Calculated properties

tetragonal Co4Y2Si3P in P4mm, #99 by PET-OMat-S (machine-learned potential) -> modulus of rigidity (Hill average) 92.63 GPa, Hill Young's modulus EH 229.4 GPa, elastic stiffness coefficient c11 250.6 GPa, elastic stiffness coefficient c12 79.16 GPa, elastic stiffness coefficient c13 103.1 GPa, elastic stiffness coefficient c33 243.2 GPa
RhCo3Ni2Ga6 in I4/mmm by r2SCAN meta-GGA (remark: doubtful) -> modulus of rigidity (Hill average) 74.15 GPa, Hill Young's modulus EH 195.1 GPa, elastic stiffness coefficient c11 292.4 GPa, elastic stiffness coefficient c12 88.93 GPa, elastic stiffness coefficient c13 146.5 GPa, elastic stiffness coefficient c33 241.4 GPa
tetragonal BeFe2Si (beryllium iron silicide) in P4/mmm, #123 by DFT (PBEsol) (remark: doubtful: differences from other cells or methods may come from unequal k-meshes, smearings or other settings) -> modulus of rigidity (Hill average) 133.6 GPa, Hill Young's modulus EH 336.5 GPa, elastic stiffness coefficient c11 359.3 GPa, elastic stiffness coefficient c12 167.6 GPa, elastic stiffness coefficient c13 165.9 GPa, elastic stiffness coefficient c33 382.9 GPa
VPdGa in P63/mmc by PET-OMat-S (machine-learned potential) (remark: not the ground state) -> modulus of rigidity (Hill average) 52.76 GPa, Hill Young's modulus EH 140.3 GPa, elastic stiffness coefficient c11 243.2 GPa, elastic stiffness coefficient c12 123.6 GPa, elastic stiffness coefficient c13 72.83 GPa, elastic stiffness coefficient c33 220.1 GPa
orthorhombic TiBa2OS3 in Immm, #71, on the lattice of Ba2HfOS3 by DFT (PBEsol) -> modulus of rigidity (Hill average) 31.41 GPa, Hill Young's modulus EH 78.03 GPa, Poisson's ratio (Hill) 0.242, speed of sound (longitudinal, polycrystalline) 4.576 km/s, isotropic aggregate VS 2.669 km/s
orthorhombic intermetallic ScFeCo in Imma, #74 by SevenNet-l3i5 (machine-learned potential) -> modulus of rigidity (Hill average) 34.22 GPa, Hill Young's modulus EH 92.43 GPa, Poisson's ratio (Hill) 0.350, speed of sound (longitudinal, polycrystalline) 4.795 km/s, isotropic aggregate VS 2.301 km/s, elastic Debye temperature θD 322.1 K
rhombohedral intermetallic La2Rh3Cd in R-3m, #166, on the lattice of La2Rh3Zn by PET-MAD-S 1.6 (machine-learned potential) -> modulus of rigidity (Hill average) 46.84 GPa, Hill Young's modulus EH 126.7 GPa, elastic stiffness coefficient c11 194.4 GPa, elastic stiffness coefficient c12 76.94 GPa, elastic stiffness coefficient c13 131.3 GPa, elastic stiffness coefficient c33 285.4 GPa
cubic RuScSrBaO6 in F-43m, #216 by r2SCAN meta-GGA (remark: not the ground state) -> modulus of rigidity (Hill average) 97.73 GPa, Hill Young's modulus EH 244.7 GPa, elastic stiffness coefficient c11 313.9 GPa, elastic stiffness coefficient c12 89.93 GPa, elastic stiffness coefficient c44 89.23 GPa, maximum spin magnetic moment on a single atom 1.749 μB
rhombohedral intermetallic Rh2RuAl4 in R3m, #160 by MACE-MPA-0 (machine-learned potential) -> modulus of rigidity (Hill average) 61.88 GPa, Hill Young's modulus EH 160.7 GPa, elastic stiffness coefficient c11 210.1 GPa, elastic stiffness coefficient c12 87.14 GPa, elastic stiffness coefficient c13 74.90 GPa, elastic stiffness coefficient c33 319.0 GPa
cubic NaBaHgSb (sodium barium mercury antimonide) in F-43m, #216 by PET-OMat-S+D3(BJ) (machine-learned potential) -> modulus of rigidity (Hill average) 12.33 GPa, Hill Young's modulus EH 32.35 GPa, elastic stiffness coefficient c11 50.40 GPa, elastic stiffness coefficient c12 17.76 GPa, elastic stiffness coefficient c44 10.21 GPa, Poisson's ratio (Hill) 0.312
tetragonal intermetallic TaRh6Ga in P4/mmm, #123 by PET-OMat-S (machine-learned potential) -> modulus of rigidity (Hill average) 99.15 GPa, Hill Young's modulus EH 258.6 GPa, elastic stiffness coefficient c11 379.4 GPa, elastic stiffness coefficient c12 103.3 GPa, elastic stiffness coefficient c13 178.5 GPa, elastic stiffness coefficient c33 303.2 GPa
cubic PbTe (lead telluride) in Fm-3m, #225, on the lattice of InTe by DFT-LDA -> modulus of rigidity (Hill average) 38.94 GPa, Hill Young's modulus EH 101.8 GPa, elastic stiffness coefficient c11 245.1 GPa, elastic stiffness coefficient c12 9.03 GPa, elastic stiffness coefficient c44 14.32 GPa, Poisson's ratio (Hill) 0.307 [observed: unstrained PbTe (Fm-3m): Young's modulus 58 GPa, C12 7.64 GPa (single crystal, 303.2 K), C44 13.4 GPa (at 303 K), Poisson's ratio 0.26; unstrained PbTe (altaite, Fm-3m): C11 105.3 GPa (298 K); unstrained PbTe (rock salt, Fm-3m): shear modulus 21.1 GPa (ultrasonic sound velocity)]